- tetragonal Ba₃Y₂O₅F₂ (I4/mmm): DFT-r2SCAN K0 92 GPa
- monoclinic SrZrSi₂O₇ (P2₁/c): DFT-r2SCAN K0 108 GPa
- orthorhombic calcium yttrium aluminate (CaYAlO₄) (Aem2): DFT-r2SCAN K0 167 GPa
- orthorhombic Sc₆Fe₂In (Immm): DFT-r2SCAN K0 67 GPa
- cubic Dy₆Mn₂₃ (Fm3̄m): DFT-r2SCAN K0 68 GPa
- tetragonal Zr₃Ni₄Sb₄ (I4̄2m): DFT-r2SCAN K0 117 GPa
- hexagonal Ta₃GaC₂ (P6₃/mmc): DFT-r2SCAN K0 244 GPa
- fluoborite (Mg₃(BO₃)F₃): r²SCAN+rVV10 K0 119 GPa
- CaPbTi2O6 (Amm2): DFT-r2SCAN K0 91 GPa
- rhombohedral KCu₄P₂ (R3̄m), nonmagnetic calculation: DFT-r2SCAN K0 71 GPa
- tetragonal Fe₃Co (P4/mmm): DFT-r2SCAN K0 199 GPa
- orthorhombic Dy₃Ni₂Ge₃ (Cmcm): DFT-r2SCAN K0 104 GPa
- triclinic Mn₃Sb₅O₉I₃ (P1̄): r²SCAN+U+rVV10 K0 24 GPa
- orthorhombic La₃SiTe₂ (Fddd): r²SCAN+rVV10 K0 59 GPa
- monoclinic In₂AlPS₃ (Cm): r²SCAN+rVV10 K0 40 GPa
- A15 Mo₃Pt (Pm3̄n): DFT-r2SCAN K0 282 GPa
- L12 CrPt₃: DFT-r2SCAN K0 237 GPa
- MgTiN2 (I41/amd): DFT-r2SCAN K0 230 GPa
- Ba2MnO4 (I4/mmm): DFT-r2SCAN K0 109 GPa
- rhombohedral Ba₂O(OH)₂ (R3̄m): DFT-r2SCAN K0 32 GPa
- diamond (carbon): r²SCAN+rVV10 K0 454 GPa; vs experiment: bulk modulus 442 GPa (cubic, 298 K)
- Sr3V2O8 (R-3m): r²SCAN+rVV10 K0 96 GPa
- orthorhombic Sr₄NiTaO₈ (Cmmm): r²SCAN+U K0 128 GPa
- ThNi2In2 (C2/m): DFT-r2SCAN K0 105 GPa
- hexagonal PbSc₃N₂ (P6₃/mmc): DFT-PBEsol K0 131 GPa
- rhombohedral BaCo₁₂Si₆ (R3̄m), nonmagnetic calculation: DFT-r2SCAN K0 145 GPa
- triclinic Hg₃Bi₄Sb₂ (P1̄): r²SCAN+rVV10 K0 26 GPa
- tetragonal Mg₁₄ZnMnO₁₆ (P4/mmm): r²SCAN+U K0 167 GPa
- C14 FeBe₂: DFT-r2SCAN K0 155 GPa
- hexagonal yttrium sesquioxide (P3̄m1): DFT-r2SCAN K0 151 GPa; vs experiment: Y2O3 (C-type cubic bixbyite, Ia-3): bulk modulus 147 GPa (powder, high-pressure XRD)
- tetragonal TiIn (P4/mmm): DFT-r2SCAN K0 94 GPa
- double perovskite LiLa₂RuO₆: r²SCAN+rVV10 K0 111 GPa